Crystal & Symmetry & Case & Functional & Remark & Calculated band gap [eV] & measured \\
\hline
tetragonal TiAg$_2$BeS$_4$ & I$\bar{4}$2m & ε_[100] = -1%, uniaxial & WC & - & 0.89 & - \\
CdBe4SSe4 & I-4m2 & - & evGW@r2SCAN & - & 3.72 & - \\
scheelite LaNbO$_4$ & - & +1.5% uniaxial strain along [001] & DFT-r2SCAN & - & 4.68 & unstrained LaNbO4 (monoclinic fergusonite, C2/c): band gap 4.35 eV (powder, UV-vis diffuse reflectance) \\
Ba$_2$Au$_4$AlGaGe$_2$ & C222 & - & MS-PBEl & - & 0.00 & - \\
HfZrTiO$_6$ & P3m1 & - & DD-r2SCANH & - & 4.53 & - \\
MgCaTe$_2$ & P4/mmm & - & r2SCAN+SOC & - & 0.41 & - \\
Mg3Sc4Ir & P4/mmm & - & DFT-r2SCAN & - & 0.00 & - \\
BaSr$_3$Mg$_2$As$_4$ & Cm & - & r2SCAN+D3(BJ) & - & 1.49 & - \\
GeSi3 & Cmcm & - & GW (G₀W₀@HSE06) & - & 1.16 & - \\
Ga$_4$AlSb$_5$ & I$\bar{4}$m2 & - & DFT-HSE06 & - & 0.94 & Al0.2Ga0.8Sb (alloy, F-43m): band gap 0.94 eV (300 K, cast ingot, p-type 8.6e17 to 2.8e18 cm-3, optical) \\
BeO & Fm-3m & - & r2SCANh & - & 10.40 & BeO (P63mc): band gap 10.4 eV \\
Bi$_2$O$_2$Te & I4/mmm & - & LAK & doubtful: the gap is so narrow that the bands may be crossed or inverted & 0.12 & - \\
Cs2BaSrBi2 & P-4m2 & - & DFT-HSE06 & - & 1.12 & - \\
HP-Bi$_2$O$_3$ & - & - & DFT-r2SCAN & - & 2.11 & Bi2O3 (α, monoclinic, P21/c): band gap 2.8 eV \\
In$_2$ZrF$_6$ & P$\bar{3}$m1 & -3.6% biaxial strain in the (0001) plane, other dimensions held & DFT-HSE06 & - & 4.01 & - \\
HfSnO$_4$ & Cmmm & -4.5% biaxial strain in the (001) plane & DFT-PBEsol & - & 2.61 & - \\
WRu$_4$Al$_3$ & I4/mmm & -0.75% uniaxial strain along [100] & DFT-HSE06 & - & 0.00 & - \\
LiAg$_2$SbS$_4$ & I$\bar{4}$ & +0.5% uniaxial strain along [110] & DD-r2SCANH & - & 2.30 & - \\
InGaN2 & R3m & - & DFT-HSE06 & - & 1.18 & In0.5Ga0.5N (alloy, wurtzite, P63mc): band gap 1.75 eV (film, 295 K, optical absorption) \\
PoAlGaSe$_4$ & I$\bar{4}$ & - & DSH & - & 2.39 & - \\
BaZnOS & Cmcm & - & AM05 & - & 2.26 & band gap 3.9 eV (powder, diffuse reflectance) \\
GaAl$_5$N$_5$P & P3m1 & +2% biaxial strain in the (0001) plane & DFT-PBEsol & - & 0.00 & - \\
Fe4TiSi3 & P4/mmm & - & DFT-HSE06 & - & 1.13 & - \\
ScTiMn$_4$ & F$\bar{4}$3m & - & WC & - & 0.00 & - \\
AlBiO$_4$ & Cmcm & - & DFT-HSE06 & - & 1.89 & - \\
Pt$_2$Si & I4/mmm & - & HSE12 & - & 0.00 & - \\
Sb$_2$Se$_2$Te & R$\bar{3}$m & -3% uniaxial strain along [11-20] & HSE12s+SOC & - & 0.41 & - \\
ScCuAg$_2$ & P4mm & - & DFT (LDA) & - & 0.00 & - \\
La$_2$PTe & P4/mmm & - & DFT-HSE06 & - & 0.00 & - \\
Ba$_2$ZrSnO$_6$ & Fm$\bar{3}$m & at 3 GPa & AM05 & - & 4.31 & BaZr0.5Sn0.5O3 (alloy, Pm-3m) at ambient pressure: band gap 4.2 eV (UV-vis diffuse reflectance at room temperature) \\
Sn$_2$GeSi$_5$ & P3m1 & -1.6% biaxial strain in the (0001) plane & OFR2 & - & 0.00 & - \\
Co$_4$NbV$_3$ & I4/mmm & - & HSEsol & - & 0.00 & - \\